| compound | space group | method | volume [Å³/atom] | experiment |
|---|---|---|---|---|
| zinc-blende indium monoantimonide | F-43m | LDA | 34 | volume 34.12 Å³/atom (diffraction) |
| rutile-type zinc(II) fluoride | - | AM05 | 12 | volume 11.55 Å³/atom (diffraction) |
| BaMn2As2 | I4/mmm | LAK | 25 | - |
| Ce3Pd3Bi4 | I-43d | vdW-DF2 | 29 | - |